reaction Al(C2H5)(Cp)* → Al(C2H5)* + (Cp)* on Al-terminated NiAl(100) | harmonic transition-state theory on r2SCAN+rVV10//rev-vdW-DF2 (remark: the same calculation in rev-vdW-DF2 missed its lab check on barriers; an adsorbate's ring lies on the surface, and has nearly left its metal) | decadic logarithm of the forward rate coefficient in s⁻¹ at 200 °C 9.5 | decadic logarithm of the forward rate coefficient in s⁻¹ at 300 °C 10.2 | decadic logarithm of the forward rate coefficient in s⁻¹ at 400 °C 10.7
amorphous In-Ga-Zn oxide (In:Ga:Zn = 1:1:4), O atom (neighbours Ga at 1.81 Å (which has 4 O), Ga at 1.85 Å (4 O), In at 2.52 Å (6 O); 2.66 Å from the defect) at interstitial H (charge -1; as H on metal; nearest metals Zn at 1.6 Å, Ga at 2.2 Å, Ga at 2.6 Å, Ga at 3.0 Å and Zn at 3.1 Å) | LAK on r2SCAN geometries (remark: such values missed their lab check; a learned potential made the glass; usually not the lowest form at this charge; includes a lasting rearrangement of the glass) | ¹⁷O quadrupole coupling constant (C_Q) 3.91 MHz | EFG asymmetry parameter η 0.64
a shorted capacitor of wurtzite AlN (0001) between Pt(111) electrodes, 8 cation planes thick, fcc Pt strained to fit the film, single domain, with 1/3 O added for each outermost cation at its top interface, at the top electrode | LDA on r2SCAN+rVV10 geometries (remark: the same calculation in r2SCAN+rVV10 missed its lab check; an electrode reconstructed; an interface reacted; includes any change in the interface's bonding) | change in electron barrier height on polarisation reversal (pointing away from the electrode minus towards it) 1.10 eV
2×1-reconstructed Si0.5Ge0.5(100) surface, one Cl per dimer atom, etch step (*Si)GeCl3 + Cl(g) → *Si• + GeCl4(g) (Cl• breaking the last Ge-Si back bond, from the Ge side; once the site has reacted with 2 Cl2), one Ge at the site coordinated before the step to Cl at 2.17, 2.17 and 2.17 Å and Si at 2.52 Å, 1.22 nm² simulation cell | HSE06-D3(BJ)//r2SCAN+rVV10 with a CCSD(T) cluster correction (remark: this method missed its lab check on barriers; includes the strain of a crowded layer; one random arrangement of the alloy; semilocal DFT tends to lower or remove radicals' barriers; without the halogen atom's spin-orbit coupling) | TS energy relative to separated reactants 0.48 eV
•In≡As2O dangling bond with an added Cl, near the Al2O3/InAs(001) interface with In termination, 0.5 Å inside InAs from interface 2, where its bottom cation-terminated (001) surface meets Al2O3 | HSE06 (remark: one site in one model; the site was built around H, so may be tight; a lower structure may be missing; includes a wider rearrangement of the stack; not checked against measurements) | binding energy E_b referenced to an isolated Cl atom, positive for a bound state, with the defect charge unchanged at 0 2.68 eV
Al(iPr-amd) adsorbed on Al/Cu-terminated θ-CuAl2(101), iPr-amd: N,N'-diisopropylacetamidinate | optB88-vdW//rev-vdW-DF2 (remark: the same calculation in rev-vdW-DF2 missed its lab check) | formation energy relative to Al(s), CH4(g), NH3(g) and H2(g) 4.74 eV
(100) facet of HfF4, reaction Hf(acnac)3* + F* → Hf vacancy + HfF(acnac)3(g) (acnac = 4-iminopent-2-en-2-olate) at a top Hf atom (originally bonded to 6 F), 1.52 nm² supercell | HSE06-D3(BJ)//r2SCAN+rVV10 (remark: not checked against measurements; a state may be metastable) | desorption energy of the etching product 3.01 eV
zinc-blende cadmium telluride (space group #216), vacancy on the Cd sublattice neighboring a H interstitial, charge +1, atom: Te with 3 Cd at 2.77 to 2.80 Å, 2.6 Å from the defect | PBEsol ΔSCF on r2SCAN geometries (remark: such values missed their lab check, which had only other elements) | Te 3d core-level shift relative to the perfect crystal -0.20 eV
Nb7B4C4 (space group #71), cell setting with a < b < c | r²SCAN | a 3.148 Å | cell parameter along the b axis 3.225 Å | lattice constant c 32.300 Å; vs experiment: a = 3.154, b = 3.217, c = 32.261 Å (diffraction, on the paper's own axes)
Cr segregant at the Σ3 (112)[1-10] STGB in bcc Mo, solute concentration at the boundary of 1 atom/0.73 nm² | r²SCAN (remark: only its sign was checked against measurements) | Δ(2γ_int) per solute atom in the Rice-Wang model, solute at its most stable site on either fracture surface (negative = embrittling) -0.37 eV | ΔW_sep (solute at its lowest-energy fracture-surface site) -0.08 J m-2
h-boron nitride, vacancy on the B sublattice, net magnetization 2 μB (q = -1), 1 μB (q = -2) | HISS (remark: one vibration describes it poorly; the carrier moves to other atoms on the way, and a lower barrier may exist; such barriers missed their lab check, and real ones can be far lower) | nonradiative hole capture barrier in the Marcus approximation, charge state -2 before capture 2.37 eV
(0001)-oriented α-Al2O3 with its surface hydroxylated to 15.3 bridging OH per nm², O atom (in AlHO; bonded to H and Al) of the adsorbed product of the step (O)2AlCl* + H2O → (O)2Al(OH)* + HCl (earlier: AlCl3 monomer binds at O-H and loses Cl as HCl, then the grafted group loses Cl as HCl to another O-H), surface coverage 0.73 nm⁻² | r2SCAN on r2SCAN+rVV10 geometries (remark: the product may have lower forms) | ground-state QTAIM charge of O -1.46 e | Bader charge of O with the core hole (hole charge included) -0.81 e | extra electrons in the adsorbate's Bader volumes with the core hole relative to the ground state (overestimate of charge transfer) 0.13
Si(100)-(2×1), with one H on each dimer atom, etch step (*Si)2(*SiH)Si• + PF5(g) → (*Si)2(*SiH)SiF + PF4(g) (the dangling bond taking F from PF5), 1.18 nm² cell | HSE06-D3(BJ)//r2SCAN+rVV10 with a ωB97M-V cluster correction (remark: r2SCAN+rVV10 missed its lab check on barriers; other bonds change too; semilocal DFT tends to lower or remove radicals' barriers) | intrinsic activation barrier (referenced to the adsorbed reactants) 0.42 eV | barrier height relative to the separated reactants 0.24 eV | backward barrier from the surface-bound products 0.85 eV | maximum energy increase from any state to any later state along the reaction path, counting desorption 0.42 eV
gaseous SiMe2(OiPr), name: isopropoxodimethylsilicon | G0W0@ωB97X-D3(BJ)//ωB97X-D3(BJ) (remark: not checked against measurements) | binding energy of occupied level 19, counted from the highest, with levels of like energy grouped 22.7 eV | binding energy of occupied level 20, counted from the highest, with levels of like energy grouped 24.7 eV | binding energy of occupied level 21, counted from the highest, with levels of like energy grouped 30.7 eV
Al- and Ta-codoped o-HfO2 (Pca2₁), Al at 6.25% and Ta at 6.25% of the cation sublattice, film orientation (001), biaxial strain 0%, one Hf28Al2Ta2O64 SQS, switching path: uniform, polar ↔ spacer layer swap | r2SCAN+rVV10 | average displacement of the anions with respect to the cations 0.511 Å | path-averaged Z* per anion -1.95 e
adsorbate-free W (110) facet, C atom (in C5H4; bonded to 2 C, and to 2 W of the surface) of the adsorbed product of the step C5H5* → C5H4* + H* (earlier: Cp is adsorbed alone), surface coverage 0.88 nm⁻² | RPBE ΔSCF on r2SCAN+rVV10 geometries (remark: not checked against measurements; the product may have lower forms) | core-level C 1s binding-energy shift (relative to C bonded to H and 2 C in gaseous CpH, C-C 1.35 to 1.46 Å, after adding the adsorbate-free surface's work function) -1.51 eV